{"formula": "Er2CuAl3", "sg": "R-3m", "case": "under uniaxial strain of +0.8% in the [0001] direction", "xc": "LDA", "a [angstrom]": 5.409, "c-axis lattice parameter [angstrom]": 12.78, "crystal density [g/cm^3]": 7.369, "average nearest-neighbor distance [angstrom]": 2.798, "shortest Cu–neighbor distance in the first coordination shell [angstrom]": 2.641, "distance from Cu to its farthest first-shell neighbor [angstrom]": 2.641}
{"formula": "AlInO3", "sg": "R3c", "case": "under uniaxial strain of -1.5% in the [11-20] direction", "xc": "MACE-MPA-0 (machine-learned potential)", "average volume per atom [A^3/atom]": 10}
{"formula": "TaNbGe2", "sg": "R-3m", "xc": "LDA", "E_form [eV atom⁻¹]": 0.0}
{"formula": "CoRuAl2", "sg": "P4/mmm", "xc": "PBE", "average volume per atom [A^3/atom]": 13}
{"formula": "Pb2Cd2S3Se", "sg": "P3m1", "xc": "PET-OMat-S (machine-learned potential)", "remark": "without LO-TO splitting", "highest Γ-point phonon frequency [cm⁻¹]": 266}
{"formula": "Sb2S3", "case": "free-standing 2D crystal, in-plane strain: -2%, biaxial", "xc": "HSE06", "valence band maximum below the vacuum level [eV]": 6.5}
{"formula": "GdLaRu4Si4", "sg": "Cmmm", "case": "(010) in-plane biaxial strain of +1%", "xc": "PBE", "magnetic moment per atom [μB per atom]": 0.7}
{"formula": "MnFe3Ni3Co", "sg": "Pmm2", "case": "under 6 GPa", "xc": "PBEsol", "magnetic moment per atom [μB per atom]": 1.6}
{"formula": "BaZnOS", "sg": "Cmcm", "case": "+3.6% biaxial (100) strain at constant perpendicular cell length", "measured": "unstrained BaZnOS (Cmcm): band gap 3.9 eV (powder, diffuse reflectance)", "xc": "PBE0@PBE", "computed VBM–CBM gap [eV]": 4.3}
{"formula": "MgHg3Se4", "sg": "Pm", "xc": "MACE-MPA-0 (machine-learned potential)", "remark": "without LO-TO splitting", "highest Γ-point phonon frequency [cm⁻¹]": 246}
{"formula": "Pt10AuAlP2", "sg": "Pmmm", "case": "+2.25% biaxial (001) strain at constant perpendicular cell length", "xc": "AM05", "computed VBM–CBM gap [eV]": 0.0}
{"formula": "ordered W0.5Mo0.5S2", "sg": "Pm", "case": "(001) in-plane biaxial strain of +1%", "xc": "LDA", "remark": "doubtful", "average electron effective mass [m₀]": 0.61}
{"formula": "GeSi2", "sg": "Imma", "case": "under 6 GPa", "xc": "r2SCAN", "hole effective mass mh* harmonically averaged over directions [m₀]": 0.199}
{"formula": "K", "sg": "Fm-3m", "measured": "K (Im-3m): volume 75.62 Å³/atom (diffraction)", "xc": "AM05", "average volume per atom [A^3/atom]": 63}
{"formula": "C15 TaV2", "sg": "Fd-3m", "xc": "PBEsol", "average DOS within approximately ±0.2 eV of the Fermi level [states/eV per atom]": 1.492}
{"formula": "TaZrTi2Si4", "sg": "Pmmm", "xc": "PBEsol", "crystal density [g/cm^3]": 6.490, "average nearest-neighbor distance [angstrom]": 2.590, "a [angstrom]": 3.637, "b [angstrom]": 4.481, "c-axis lattice parameter [angstrom]": 7.538, "⟨dNN⟩ (Ta site, 12-fold coordination) [angstrom]": 2.848}
{"formula": "RuCoPd2Si8", "sg": "P4mm", "xc": "PW91", "remark": "doubtful: it includes the strain energy of another functional's geometry", "E_form [eV atom⁻¹]": -0.2}
{"formula": "CsCl-type CsBr", "xc": "PBE+D3(BJ)", "average volume per atom [A^3/atom]": 40}
{"formula": "Cs6FeZnCl10", "sg": "I-42m", "xc": "PET-OMat-S (machine-learned potential)", "bulk modulus [GPa]": 11}
{"formula": "HfWO4", "sg": "P21", "case": "(001) in-plane biaxial strain of +3%", "xc": "PET-MAD-S 1.6 (machine-learned potential)", "ΔE vs. the undeformed cell [meV per atom]": 23.43, "average in-plane stress (tensile positive) [GPa]": 11.24}
{"formula": "Cu3PS4", "sg": "Pmn21", "case": "+4.5% shear strain between [100] and [001]", "measured": "unstrained Cu3PS4 (Pmn21): highest zone-centre phonon 539 cm⁻¹ (298 K, A' mode, IR and Raman)", "xc": "PBEsol", "remark": "without LO-TO splitting", "highest Γ-point phonon frequency [cm⁻¹]": 490}
{"formula": "GeSi3C3Sn", "sg": "P3m1", "xc": "LDA", "average volume per atom [A^3/atom]": 14}
{"formula": "Mn5FeSn2", "sg": "Amm2", "case": "-1.2% biaxial strain in the (010) plane", "xc": "PBE", "a [angstrom]": 4.249, "b [angstrom]": 5.505, "c-axis lattice parameter [angstrom]": 9.303, "crystal density [g/cm^3]": 8.667, "average nearest-neighbor distance [angstrom]": 2.512, "shortest Fe–neighbor distance in the first coordination shell [angstrom]": 2.440}
{"formula": "K3Sb", "sg": "P63/mmc", "case": "+1% biaxial strain in the (0001) plane", "xc": "PBEsol", "εzz (z normal to the (0001) plane) [%]": -0.255}